| Formula | Symmetry | Case | Method | Cell volume per atom [Å^3/atom] | experimental value |
|---|---|---|---|---|---|
| CdSe | Fm-3m | +1.2% uniaxial strain along [111] | PBEsol | 22.6 | unstrained CdSe (P63mc): volume = 28.05 Å³/atom (diffraction) |
| PbLa2Cu2O6 | I4/mmm | - | SevenNet-0 (machine-learned potential) | 13.8 | - |